Relaxed structures from a DFT study of interstitial Au in YOF (R-3m)

They can include metastable forms and reference structures, such as a clean host or a free molecule. Learned potentials proposed many of the starting structures, and made any amorphous part.

A periodic cell (AuF22O22Y22, charge +5), relaxed in r2SCAN with forces of up to 0.14 eV/Å left:
67
Lattice="7.5924 -6.5752 0 -7.5924 -2.1917 6.2998 -1.8981 -7.6711 -6.2998" pbc="T T T"
F -0.01 -8.684 -5.712
Y 1.92 -9.58 -4.856
Y 4.074 -13.301 -4.655
O 1.933 -13.857 -4.184
O 3.502 -11.145 -4.215
O -1.798 -7.793 -4.009
O 1.943 -7.646 -3.999
Au 1.875 -12.004 -3.337
O -0.828 -10.458 -3.205
O 0.295 -12.924 -2.466
O 1.873 -10.168 -2.469
O 5.612 -9.942 -2.356
O -5.674 -9.765 -2.375
O -3.67 -6.612 -2.267
O 0.041 -6.575 -2.316
O -1.801 -9.914 -2.216
Y -3.817 -10.99 -1.807
Y 5.629 -7.692 -1.794
Y 1.933 -7.632 -1.775
Y 0.02 -4.384 -1.784
Y -1.784 -7.634 -1.703
Y -5.547 -7.761 -1.568
Y 3.938 -11.024 -1.533
Y 0.05 -10.972 -1.296
F -5.652 -11.958 -0.804
F 3.685 -8.837 -0.758
F -7.581 -8.592 -0.782
F 1.915 -5.555 -0.754
F -0.075 -2.203 -0.811
F -1.793 -12.147 -0.687
F -3.658 -8.864 -0.735
F 0.155 -8.793 -0.667
F -1.829 -5.487 -0.642
F 1.939 -12.058 -0.522
F 5.593 -7.66 0.624
F -1.871 -14.262 0.733
F -3.729 -11.011 0.653
F -5.616 -7.742 0.689
F -1.828 -7.68 0.686
F 1.939 -7.663 0.73
F -3.748 -4.354 0.739
F -0.017 -4.377 0.675
F 2.479 -3.601 0.787
F -0.029 -10.955 0.893
Y -0.134 -2.162 1.414
Y 1.675 -5.608 1.506
Y -1.885 -12.07 1.742
Y 3.762 -8.807 1.702
Y -7.547 -8.739 1.728
Y -3.721 -8.725 1.731
Y -0.025 -8.772 1.805
Y -5.672 -5.484 1.811
Y -1.908 -5.48 1.763
O -1.91 -9.896 2.296
O 1.905 -9.838 2.296
O -7.581 -6.581 2.279
O -3.779 -6.564 2.306
O -1.884 -3.236 2.267
O -0.011 -6.575 2.372
O -3.788 -8.748 3.994
O -5.702 -5.452 4.026
O -1.905 -5.468 4.007
O -0.068 -8.748 4.061
Y -3.83 -6.549 4.529
Y -5.717 -3.247 4.519
Y -0.094 -6.604 4.607
F -2.014 -7.543 5.704

A periodic cell (AuF22O22Y22, charge +5), relaxed in r2SCAN with forces of up to 0.22 eV/Å left:
67
Lattice="7.5924 -6.5752 0 -7.5924 -2.1917 6.2998 -1.8981 -7.6711 -6.2998" pbc="T T T"
F -0.107 -8.982 -5.642
Y 3.791 -13.121 -4.631
Y 1.741 -10.035 -4.512
Y -1.939 -9.837 -4.515
Y -0.246 -6.443 -4.351
O 3.756 -10.837 -4.112
O -1.938 -7.662 -3.961
O -0.076 -11.015 -3.902
O 5.913 -10.086 -2.515
O -3.772 -6.467 -2.408
O 1.883 -9.805 -2.32
O -0.015 -13.161 -2.218
O -1.976 -9.819 -2.235
O 0.073 -6.605 -2.218
O -5.657 -9.803 -1.972
Y -3.725 -11.104 -1.905
Y 1.944 -14.009 -1.83
Y 3.79 -10.958 -1.817
Y -0.03 -10.928 -1.681
Y 1.914 -7.698 -1.655
Y -1.93 -7.649 -1.673
Y 5.734 -7.58 -1.725
Y 0.135 -4.485 -1.426
F 4.017 -8.853 -0.824
F -5.668 -12.158 -0.71
F -1.962 -12.023 -0.734
F 1.959 -11.971 -0.739
F -1.885 -5.459 -0.678
F -0.112 -2.269 -0.73
F -0.01 -8.822 -0.637
F 1.951 -5.498 -0.589
F -7.539 -8.944 -0.472
F -3.911 -8.196 -0.455
Au -5.728 -9.761 0.021
F -3.87 -10.626 0.445
F 1.978 -7.748 0.596
F -3.781 -4.351 0.62
F -1.853 -14.189 0.651
F -1.813 -7.667 0.739
F 5.721 -7.615 0.658
F 3.767 -4.421 0.74
F 0.024 -11.087 0.784
F 0.017 -4.375 0.802
F -6.29 -7.284 0.994
Y -2.089 -11.902 1.492
Y 3.846 -8.733 1.557
Y 0.052 -8.771 1.726
Y -1.857 -5.499 1.692
Y -5.54 -5.325 1.678
Y -3.645 -8.603 1.844
Y 1.897 -5.519 1.798
O -5.774 -9.797 2.027
O -1.91 -9.854 2.313
O 2.023 -9.784 2.345
O 0.05 -6.622 2.276
O 3.814 -6.63 2.311
O -3.766 -6.505 2.288
O -1.966 -3.267 2.256
O -8.342 -6.408 2.833
O -5.761 -5.576 3.935
O -1.859 -5.544 3.948
O -3.836 -8.772 4.018
O 0.028 -8.783 4.023
Y 0 -6.593 4.53
Y -5.84 -3.453 4.52
Y -3.795 -6.584 4.573
F -1.903 -7.662 5.573

A periodic cell (AuF22O22Y22, charge +5, atomic moments summing to 1.8 μB), relaxed in r2SCAN with forces of up to 0.64 eV/Å left:
67
Lattice="7.5924 -6.5752 0 -7.5924 -2.1917 6.2998 -1.8981 -7.6711 -6.2998" pbc="T T T"
F -0.164 -8.842 -5.591
Y 3.78 -13.11 -4.593
Y 1.767 -10.01 -4.521
Y -1.972 -9.859 -4.505
Y -0.213 -6.664 -4.492
O 3.777 -10.808 -4.049
O -0.075 -10.97 -3.944
O -1.993 -7.69 -3.937
O 5.981 -10.093 -2.585
O -3.807 -6.465 -2.383
O -0.003 -13.118 -2.27
O 1.862 -9.823 -2.302
O 0.061 -6.578 -2.301
O -1.995 -9.827 -2.225
O -5.666 -9.814 -2.032
Y -3.746 -11.109 -1.883
Y 1.899 -14.048 -1.828
Y 3.7 -10.978 -1.758
Y -0.05 -10.919 -1.707
Y 1.918 -7.698 -1.701
Y -1.951 -7.643 -1.68
Y 5.725 -7.509 -1.669
Y 0.199 -4.534 -1.379
F 4.046 -8.879 -0.857
F -1.92 -12.097 -0.782
F -5.693 -12.166 -0.681
F 1.928 -12.002 -0.705
F -0.02 -8.786 -0.673
F -1.876 -5.421 -0.714
F -0.124 -2.291 -0.744
F -7.712 -8.823 -0.637
F 1.976 -5.527 -0.584
F -3.924 -8.139 -0.428
Au -5.693 -9.747 0.002
F -3.616 -10.657 0.432
F 1.996 -7.778 0.568
F -3.787 -4.359 0.626
F -1.806 -7.684 0.744
F 5.701 -7.618 0.672
F 3.787 -4.407 0.748
F -1.852 -14.17 0.792
F 0.007 -11.07 0.773
F 0.02 -4.394 0.811
F -6.463 -7.234 1.096
Y -2.093 -11.91 1.421
Y 3.834 -8.736 1.616
Y 0.051 -8.783 1.719
Y -1.863 -5.518 1.705
Y -5.533 -5.342 1.684
Y -3.625 -8.664 1.842
Y 1.914 -5.503 1.796
O -5.682 -9.845 2.051
O 1.998 -9.801 2.339
O 0.066 -6.626 2.269
O 3.805 -6.622 2.303
O -3.777 -6.536 2.28
O -1.968 -3.295 2.255
O -1.887 -9.906 2.375
O -8.254 -6.301 2.889
O -5.768 -5.568 3.949
O -1.872 -5.553 3.946
O -3.814 -8.755 4.04
O 0.006 -8.785 3.995
Y 0.035 -6.595 4.517
Y -5.835 -3.391 4.522
Y -3.78 -6.575 4.563
F -1.863 -7.625 5.613

A periodic cell (AuF22O22Y22, charge +5), relaxed in r2SCAN with forces of up to 0.35 eV/Å left:
67
Lattice="7.5924 -6.5752 0 -7.5924 -2.1917 6.2998 -1.8981 -7.6711 -6.2998" pbc="T T T"
F -0.106 -8.863 -5.595
Y 3.78 -13.126 -4.623
Y 1.752 -10.026 -4.522
Y -1.945 -9.835 -4.519
Y -0.237 -6.486 -4.388
O 3.761 -10.845 -4.105
O -1.957 -7.662 -3.955
O -0.077 -10.992 -3.93
O 5.922 -10.074 -2.502
O -3.779 -6.476 -2.39
O 1.882 -9.794 -2.331
O -0.026 -13.141 -2.239
O -1.977 -9.818 -2.228
O 0.071 -6.605 -2.24
O -5.646 -9.811 -1.98
Y -3.721 -11.108 -1.886
Y 1.923 -14.007 -1.816
Y 3.787 -10.966 -1.811
Y -0.031 -10.921 -1.692
Y -1.933 -7.65 -1.673
Y 5.74 -7.597 -1.723
Y 1.914 -7.698 -1.646
Y 0.142 -4.492 -1.424
F 4.001 -8.857 -0.817
F -5.685 -12.147 -0.687
F -1.95 -12.037 -0.74
F 1.949 -11.958 -0.745
F -1.887 -5.453 -0.686
F -0.079 -2.271 -0.69
F -7.539 -8.898 -0.556
F 0.002 -8.809 -0.646
F 1.949 -5.513 -0.593
F -3.95 -8.199 -0.432
Au -5.716 -9.756 0.01
F -3.834 -10.652 0.458
F 1.972 -7.744 0.612
F -3.779 -4.362 0.632
F -1.849 -14.195 0.656
F -1.82 -7.674 0.724
F 5.71 -7.628 0.662
F 3.765 -4.422 0.726
F 0.023 -11.076 0.768
F 0.01 -4.389 0.802
F -6.309 -7.285 0.952
Y -2.083 -11.915 1.482
Y 3.842 -8.738 1.566
Y 0.05 -8.772 1.723
Y -1.865 -5.505 1.696
Y -5.545 -5.342 1.682
Y -3.638 -8.62 1.842
Y 1.887 -5.513 1.794
O -5.741 -9.779 2.015
O -1.9 -9.867 2.317
O 2.018 -9.796 2.347
O 0.042 -6.628 2.28
O 3.804 -6.63 2.313
O -3.772 -6.518 2.291
O -1.965 -3.272 2.265
O -8.314 -6.39 2.827
O -5.755 -5.575 3.947
O -3.826 -8.777 4.026
O 0.026 -8.793 4.021
O -1.87 -5.548 3.956
Y -0.001 -6.598 4.534
Y -5.829 -3.444 4.528
Y -3.79 -6.591 4.582
F -1.894 -7.666 5.584

A periodic cell (AuF22O22Y22, charge +2, atomic moments summing to 1 μB), relaxed in r2SCAN with forces of up to 0.14 eV/Å left:
67
Lattice="7.5924 -6.5752 0 -7.5924 -2.1917 6.2998 -1.8981 -7.6711 -6.2998" pbc="T T T"
F 0.057 -8.71 -5.531
Y 3.791 -13.157 -4.526
Y -1.903 -9.866 -4.512
Y 1.877 -9.869 -4.517
O -0.006 -10.969 -4.007
O 3.806 -10.945 -3.971
O -1.907 -7.671 -3.995
O 1.883 -7.669 -3.962
O 0.002 -13.16 -2.254
O -5.715 -9.889 -2.276
O 1.898 -9.886 -2.262
O 5.801 -9.753 -2.272
O -3.808 -6.562 -2.275
O -0.015 -6.556 -2.282
O -1.898 -9.861 -2.239
Y -3.788 -10.956 -1.729
Y 0 -10.965 -1.733
Y 3.797 -10.959 -1.723
Y -5.696 -7.676 -1.719
Y -1.931 -7.669 -1.733
Y 1.877 -7.693 -1.723
Y 5.518 -7.572 -1.596
Y 0.074 -4.5 -1.537
F -1.954 -12.106 -0.709
F 1.956 -12.069 -0.662
F -7.63 -8.793 -0.68
F -3.827 -8.756 -0.664
F 3.778 -8.792 -0.677
F 0 -8.704 -0.708
F -1.917 -5.406 -0.689
F -5.666 -12.064 -0.623
F 1.883 -5.563 -0.588
F 0.13 -2.253 -0.484
F -0.064 -10.937 0.542
F -1.891 -7.597 0.637
F -1.87 -14.231 0.727
F -3.844 -10.968 0.674
F -5.756 -7.685 0.707
F 1.909 -7.745 0.746
F 5.648 -7.678 0.705
F -3.801 -4.355 0.739
F 3.813 -4.408 0.719
F -0.01 -4.459 0.764
Y -2.039 -12.062 1.578
Y -0.074 -8.649 1.585
Y -3.842 -8.774 1.732
Y -5.543 -5.577 1.664
Y -7.611 -8.762 1.778
Y 3.785 -8.776 1.781
Y -1.886 -5.463 1.773
Y 1.924 -5.486 1.781
O -1.992 -9.805 2.222
O 1.77 -9.969 2.346
O -3.749 -6.606 2.292
O 0.005 -6.603 2.334
O 3.805 -6.6 2.326
O -7.581 -6.447 2.331
O -1.907 -3.271 2.317
Au -0.015 -10.959 3.179
O -0.043 -8.898 4.035
O -1.885 -5.485 4.018
O -3.848 -8.741 4.055
O -5.598 -5.558 4.102
Y -3.756 -6.57 4.612
Y 0.012 -6.591 4.573
Y -5.574 -3.304 4.766
F -1.854 -7.658 5.655

A periodic cell (AuF22O22Y22, charge -1), relaxed in r2SCAN with forces of up to 0.14 eV/Å left:
67
Lattice="7.5924 -6.5752 0 -7.5924 -2.1917 6.2998 -1.8981 -7.6711 -6.2998" pbc="T T T"
F -0.084 -8.625 -5.581
Y 1.775 -10.044 -4.724
Y 3.782 -13.239 -4.551
Y -1.844 -9.957 -4.62
O 3.791 -11.024 -4.067
O -1.944 -7.748 -4.035
O 1.915 -14.324 -3.88
O -0.052 -11.056 -3.83
O -0.038 -6.619 -2.45
O 1.887 -10.051 -2.391
O 5.593 -9.865 -2.379
O -1.874 -9.883 -2.272
O -3.779 -6.627 -2.283
O -5.7 -9.953 -2.242
O 0.008 -13.222 -2.09
Y 1.917 -7.922 -2.006
Y -0.114 -4.336 -1.906
Y -3.752 -10.992 -1.77
Y 3.779 -11.026 -1.79
Y -1.861 -7.706 -1.779
Y 5.638 -7.696 -1.771
Y -0.013 -10.995 -1.653
Y -5.668 -7.772 -1.666
F -5.489 -12.109 -0.769
F 3.711 -8.814 -0.773
F -1.872 -5.487 -0.762
F -0.177 -2.242 -0.767
F -1.917 -12.102 -0.678
F 1.942 -12.098 -0.672
F -7.587 -8.835 -0.712
F -3.775 -8.789 -0.698
F 0.098 -8.783 -0.746
Au 1.783 -5.727 -0.577
F 1.98 -3.086 0.025
F -3.762 -10.976 0.641
F -1.818 -7.698 0.635
F -1.933 -14.337 0.65
F 0.021 -10.948 0.672
F -5.7 -7.724 0.697
F 5.599 -7.705 0.65
F -3.759 -4.392 0.657
F 3.882 -4.52 0.803
F -0.121 -4.4 0.787
F 1.937 -7.854 0.936
Y -1.976 -12.07 1.67
Y -7.629 -8.792 1.673
Y -3.772 -8.823 1.664
Y -5.682 -5.514 1.673
Y -1.848 -5.513 1.703
Y 0.052 -8.818 1.777
Y 3.787 -8.835 1.791
Y 1.93 -5.537 2.04
O -5.69 -9.988 2.139
O -1.882 -9.888 2.245
O -7.663 -6.565 2.182
O -3.751 -6.61 2.204
O 1.914 -9.974 2.349
O -1.888 -3.299 2.306
O 0.023 -6.638 2.362
O -5.707 -5.581 3.842
O -3.797 -8.824 3.869
O -1.842 -5.521 3.948
O 0.005 -8.855 4.033
Y -3.754 -6.576 4.445
Y -0.016 -6.678 4.607
Y -5.697 -3.474 4.646
F -1.943 -7.712 5.549

A periodic cell (AuF44O44Y44, charge -1), relaxed in r2SCAN:
133
Lattice="-1.8981 -1.0959 12.5995 -11.3886 2.1917 -6.2998 3.7962 -10.9587 -6.2998" pbc="T T T"
O -7.603 -8.779 -10.313
O -7.53 -4.422 -8.771
O -5.686 -7.691 -8.613
Y -5.698 -5.49 -8.065
Y -7.595 -8.769 -8.042
Y -3.796 -8.762 -8.041
F -7.54 -6.605 -7.05
F -1.914 -9.867 -6.996
F -3.806 -6.591 -7.014
F -8.279 -3.945 -6.552
F -7.608 -8.783 -5.61
F -3.818 -8.795 -5.639
F -0.011 -8.783 -5.632
F -9.46 -5.858 -5.558
F -5.701 -5.51 -5.631
F -1.929 -5.481 -5.645
F -9.483 1.069 -5.578
F -7.502 -2.044 -5.473
Y -1.908 -9.879 -4.576
Y 1.893 -9.862 -4.559
Y -3.826 -6.593 -4.601
Y -0.014 -6.585 -4.614
Y -5.682 -3.285 -4.564
Y -7.584 -6.621 -4.547
Y -7.595 0.025 -4.546
Y -9.254 -3.292 -4.407
O -1.936 -7.696 -4.071
O 1.905 -7.688 -4.053
O -5.707 -7.722 -4.032
O -3.819 -4.387 -4.043
O -9.558 -1.131 -4.015
O -5.662 -1.07 -3.965
O -7.485 -4.457 -3.909
O -0.053 -6.577 -2.465
O -3.86 -6.605 -2.375
O -2.002 -3.217 -2.376
O -5.679 -9.881 -2.299
O -1.925 -9.879 -2.321
O 1.903 -9.859 -2.29
O -7.571 -6.613 -2.253
O -5.691 -3.27 -2.276
O -11.388 0.005 -2.268
O -7.618 -0.006 -2.296
O -3.789 0.019 -2.27
O -9.418 -3.289 -2.18
Y -0.131 -4.22 -1.887
Y -1.913 -7.668 -1.8
Y -3.821 -4.387 -1.757
Y -0.013 -10.931 -1.728
Y -9.48 -7.706 -1.717
Y -5.684 -7.702 -1.745
Y 1.973 -7.676 -1.747
Y -7.54 -4.418 -1.669
Y -9.507 -1.087 -1.714
Y -5.685 -1.092 -1.72
Y -1.91 -1.07 -1.732
F -0.054 -8.777 -0.751
F -2.143 -5.583 -0.82
F 0.074 -2.066 -0.807
F -7.575 -8.823 -0.679
F -3.775 -8.769 -0.696
F -9.474 -5.508 -0.696
F -5.657 -5.487 -0.672
F -3.802 -2.185 -0.68
F -9.5 1.096 -0.683
F -7.555 -2.171 -0.648
Au 0.426 -5.99 -0.031
F -0.982 -3.769 0.352
F 0.01 -10.923 0.688
F -9.468 -7.701 0.684
F -5.664 -7.687 0.665
F -1.896 -7.682 0.729
F -7.568 -4.393 0.69
F -3.802 -4.35 0.723
F -9.495 -1.101 0.674
F -5.679 -1.091 0.702
F -1.909 -1.107 0.693
Y -7.583 -8.785 1.726
Y -3.778 -8.752 1.73
Y -9.474 -5.503 1.676
Y -5.675 -5.482 1.741
Y -11.371 -2.219 1.73
Y -7.594 -2.202 1.741
Y -0.062 -2.198 1.737
Y -9.491 1.072 1.727
Y 0.016 -8.775 1.78
Y -1.904 -5.425 1.751
Y -3.796 -2.192 1.771
O -7.543 -6.608 2.246
O -1.903 -9.865 2.303
O -5.677 -9.849 2.294
O -3.785 -6.56 2.29
O -9.477 -3.289 2.272
O -5.702 -3.285 2.305
O -11.378 -0.043 2.307
O -7.603 -0.024 2.285
O -3.795 0.007 2.297
O 1.902 -9.926 2.375
O 0.035 -6.587 2.434
O -1.966 -3.249 2.469
O -3.795 -8.76 4.007
O 0 -8.794 4.046
O -5.691 -5.481 4.006
O -1.907 -5.476 4.046
O -11.382 -2.296 4.029
O -7.606 -2.21 4.025
O -3.846 -2.157 4.058
Y -1.899 -9.86 4.572
Y -3.793 -6.572 4.559
Y 0.005 -6.577 4.599
Y -9.466 -3.368 4.585
Y -5.706 -3.282 4.565
Y -1.917 -3.269 4.626
Y -11.367 -0.023 4.562
Y -7.595 -0.014 4.566
F 0.008 -10.974 5.634
F -1.901 -7.676 5.598
F -7.569 -4.397 5.613
F -3.821 -4.371 5.614
F -0.008 -4.381 5.634
F -9.504 -1.108 5.602
F -5.718 -1.068 5.639
F -1.906 -1.075 5.618
F 0.008 -6.584 6.992
F -5.717 -3.264 6.978
F -1.91 -3.252 6.995
F -7.616 0.007 6.989
Y -3.846 -4.35 7.975
Y -5.7 -1.074 8.044
Y -1.899 -1.097 8.052
O -1.94 -5.428 8.485
O -3.811 -2.158 8.572
O -1.89 -1.107 10.3

A periodic cell (AuF44O44Y44, charge -1), relaxed in r2SCAN with forces of up to 0.13 eV/Å left:
133
Lattice="-1.8981 -1.0959 12.5995 -11.3886 2.1917 -6.2998 3.7962 -10.9587 -6.2998" pbc="T T T"
O -7.594 -8.808 -10.297
O -7.587 -4.417 -8.683
O -5.721 -7.672 -8.58
Y -7.604 -8.813 -8.035
Y -3.814 -8.776 -8.034
Y -5.73 -5.477 -8.033
F -1.919 -9.861 -6.976
F -7.679 -6.59 -7.026
F -3.839 -6.572 -6.978
Au -9.565 -3.466 -6.839
F -9.45 -0.843 -6.214
F -7.616 -8.751 -5.599
F -3.833 -8.775 -5.621
F -0.031 -8.795 -5.635
F -5.782 -5.487 -5.617
F -1.941 -5.495 -5.64
F -9.507 1.313 -5.558
F -7.488 -2.203 -5.468
F -9.5 -5.629 -5.347
Y 1.904 -9.96 -4.621
Y -1.909 -9.867 -4.576
Y -3.834 -6.595 -4.571
Y -0.046 -6.596 -4.605
Y -7.693 -0.049 -4.614
Y -5.729 -9.864 -4.522
Y -7.627 -6.59 -4.522
Y -5.73 -3.287 -4.535
Y -9.489 -3.271 -4.223
O 1.884 -7.749 -4.109
O -5.711 -7.685 -3.985
O -1.945 -7.686 -4.043
O -3.841 -4.412 -4.034
O -5.709 -1.074 -3.981
O -7.598 -4.391 -3.89
O -9.5 -1.123 -3.765
O 1.876 -10.003 -2.357
O -0.046 -6.604 -2.414
O -2.007 -3.267 -2.367
O -5.711 -9.882 -2.268
O -1.883 -9.847 -2.293
O -7.598 -6.593 -2.264
O -3.807 -6.584 -2.291
O -5.699 -3.285 -2.263
O -11.408 -0.009 -2.256
O -7.606 0.011 -2.254
O -3.827 0.015 -2.284
O -9.498 -3.323 -2.051
Y 1.887 -7.863 -1.932
Y -0.116 -4.305 -1.864
Y -1.946 -1.094 -1.755
Y -9.485 -7.728 -1.704
Y -5.706 -7.702 -1.72
Y -1.892 -7.658 -1.746
Y -7.566 -4.423 -1.651
Y -3.826 -4.398 -1.742
Y -5.72 -1.081 -1.735
Y -9.499 -1.059 -1.603
F -0.179 -2.213 -0.752
F -3.784 -8.761 -0.682
F 0.052 -8.764 -0.72
F -7.585 -8.744 -0.709
F -5.691 -5.497 -0.667
F -1.89 -5.462 -0.734
F -3.809 -2.195 -0.672
F -9.52 1.1 -0.652
F -9.498 -5.553 -0.649
F -7.571 -2.177 -0.648
F -0.03 -10.93 0.685
F -9.475 -7.729 0.7
F -5.692 -7.682 0.691
F -1.859 -7.658 0.688
F -7.581 -4.395 0.697
F -3.778 -4.408 0.68
F -9.498 -1.086 0.737
F -5.7 -1.094 0.69
F -1.912 -1.12 0.688
F -0.143 -4.378 0.84
Y -3.818 -8.785 1.743
Y -9.486 -5.488 1.71
Y -5.687 -5.496 1.743
Y 0.071 -2.26 1.696
Y -11.414 -2.179 1.696
Y -7.562 -2.182 1.721
Y -3.791 -2.207 1.731
Y -7.6 -8.75 1.761
Y 0.004 -8.779 1.78
Y -1.898 -5.484 1.774
O -9.461 -3.278 2.249
O -5.696 -9.87 2.312
O -1.921 -9.854 2.311
O -7.581 -6.566 2.282
O -3.809 -6.593 2.302
O -5.679 -3.312 2.277
O -1.924 -3.274 2.333
O -11.406 0.005 2.293
O -7.596 0.016 2.293
O -3.825 -0.025 2.269
O 1.881 -9.945 2.368
O -0.015 -6.581 2.416
O -11.418 -2.204 3.858
O -3.815 -8.771 4.026
O -5.711 -5.487 4.012
O -1.934 -5.485 4.048
O -7.533 -2.176 3.96
O -3.825 -2.2 4.02
O -0.013 -8.794 4.05
Y -9.446 -3.218 4.483
Y -1.921 -9.871 4.572
Y -3.83 -6.586 4.569
Y -0.047 -6.612 4.647
Y -5.703 -3.3 4.558
Y -1.911 -3.279 4.569
Y -7.574 0.024 4.558
Y -3.824 -0.034 4.564
Y -11.405 -0.116 4.663
F -9.314 -1.075 5.547
F -0.017 -10.989 5.612
F -1.924 -7.685 5.615
F -7.628 -4.378 5.578
F -3.834 -4.383 5.613
F -0.049 -4.374 5.635
F -5.712 -1.095 5.622
F -1.927 -1.103 5.646
F -0.021 -6.585 7.018
F -5.748 -3.289 6.976
F -1.939 -3.281 6.988
F -7.588 0.023 7.003
Y -3.869 -4.37 7.98
Y -5.739 -1.078 8.037
Y -1.909 -1.121 8.067
O -1.978 -5.468 8.519
O -3.84 -2.178 8.574
O -1.903 -1.16 10.352

A periodic cell (AuF22O22Y22, charge +4, atomic moments summing to 0.9 μB), relaxed in r2SCAN:
67
Lattice="7.5924 -6.5752 0 -7.5924 -2.1917 6.2998 -1.8981 -7.6711 -6.2998" pbc="T T T"
F -0.135 -8.818 -5.56
Y 3.778 -13.116 -4.625
Y 1.768 -9.992 -4.529
Y -1.958 -9.851 -4.512
Y -0.231 -6.579 -4.445
O 3.751 -10.833 -4.094
O -0.07 -10.977 -3.946
O -1.987 -7.682 -3.941
O 5.89 -10.045 -2.46
O -3.796 -6.467 -2.408
O -0.005 -13.125 -2.279
O 1.88 -9.82 -2.318
O 0.058 -6.602 -2.277
O -1.982 -9.834 -2.225
O -5.65 -9.802 -2.03
Y -3.737 -11.109 -1.859
Y 1.912 -14.037 -1.832
Y 3.778 -10.965 -1.801
Y -0.03 -10.926 -1.7
Y 1.916 -7.696 -1.697
Y -1.945 -7.649 -1.677
Y 5.746 -7.617 -1.719
Y 0.143 -4.491 -1.44
F -1.911 -12.094 -0.77
F 3.997 -8.863 -0.806
F -5.676 -12.158 -0.677
F 1.952 -11.993 -0.724
F -0.009 -8.797 -0.67
F -1.886 -5.479 -0.679
F -0.054 -2.26 -0.687
F -7.715 -8.83 -0.642
F 1.948 -5.519 -0.611
F -3.916 -8.127 -0.434
Au -5.699 -9.722 0.013
F -3.629 -10.656 0.449
F 1.982 -7.759 0.589
F -3.781 -4.364 0.642
F -1.883 -14.192 0.727
F -1.8 -7.687 0.743
F 5.708 -7.64 0.669
F 3.767 -4.415 0.725
F 0.028 -11.058 0.752
F 0.004 -4.393 0.798
F -6.462 -7.218 1.038
Y -2.071 -11.925 1.473
Y 3.838 -8.737 1.617
Y 0.05 -8.782 1.717
Y -1.868 -5.518 1.704
Y -5.548 -5.345 1.698
Y -3.623 -8.667 1.836
Y 1.892 -5.506 1.774
O -5.695 -9.807 2.064
O -1.874 -9.877 2.337
O 2.004 -9.798 2.345
O 0.054 -6.625 2.28
O 3.798 -6.613 2.295
O -3.78 -6.544 2.282
O -1.959 -3.293 2.274
O -8.329 -6.324 2.885
O -3.803 -8.783 4.03
O 0.012 -8.81 3.99
O -5.737 -5.557 3.958
O -1.874 -5.554 3.955
Y 0.025 -6.613 4.531
Y -5.81 -3.391 4.537
Y -3.785 -6.593 4.572
F -1.876 -7.671 5.588

A periodic cell (AuF22O22Y22, charge +2, atomic moments summing to 0.9 μB), relaxed in r2SCAN with forces of up to 0.15 eV/Å left:
67
Lattice="7.5924 -6.5752 0 -7.5924 -2.1917 6.2998 -1.8981 -7.6711 -6.2998" pbc="T T T"
F -0.028 -8.771 -5.662
Y 1.776 -9.862 -4.755
Y 3.793 -13.152 -4.56
Y -1.902 -9.874 -4.558
O 0.024 -10.945 -4.012
O 3.836 -10.823 -4.004
O -1.9 -7.676 -4.004
Au 3.81 -8.773 -3.16
O 0.009 -13.14 -2.317
O -5.676 -9.864 -2.277
O -1.884 -9.889 -2.3
O 2.015 -9.769 -2.324
O 3.784 -6.723 -2.316
O -3.792 -6.555 -2.321
O -0.032 -6.556 -2.283
O 5.799 -9.931 -2.211
Y -3.782 -10.966 -1.765
Y 0.017 -10.964 -1.763
Y -5.709 -7.674 -1.765
Y -1.9 -7.696 -1.759
Y 0.052 -4.384 -1.723
Y 3.882 -11.081 -1.564
Y 5.843 -7.684 -1.566
Y 1.751 -7.587 -1.634
F -1.818 -12.076 -0.694
F 1.897 -11.992 -0.73
F -7.604 -8.751 -0.701
F 0.004 -8.801 -0.72
F -3.782 -8.697 -0.741
F 1.969 -5.474 -0.698
F 0.054 -2.199 -0.658
F -1.892 -5.564 -0.627
F 3.869 -8.81 -0.516
F -3.844 -10.928 0.495
F -5.674 -7.598 0.606
F -1.942 -14.263 0.676
F 0.022 -10.937 0.698
F -1.871 -7.746 0.707
F 1.844 -7.66 0.671
F 5.76 -7.623 0.716
F -3.785 -4.465 0.718
F 0.039 -4.411 0.679
F 3.843 -4.371 0.7
Y -3.855 -8.656 1.543
Y -1.725 -12.151 1.612
Y -7.617 -8.778 1.701
Y 0.01 -8.773 1.741
Y 3.808 -8.771 1.744
Y -5.666 -5.466 1.738
Y -1.857 -5.489 1.744
Y 1.907 -5.488 1.735
O -5.772 -9.806 2.191
O -1.987 -9.969 2.302
O 1.91 -9.848 2.278
O -7.535 -6.606 2.262
O -3.774 -6.607 2.3
O 0.017 -6.598 2.296
O 3.805 -6.582 2.269
O -1.89 -3.299 2.256
O 0.003 -8.792 3.991
O -5.666 -5.486 3.982
O -1.881 -5.484 4.01
Y -3.767 -6.585 4.538
Y 0.017 -6.578 4.544
Y -5.664 -3.288 4.537
F -1.919 -7.696 5.578
F -3.835 -4.443 5.563
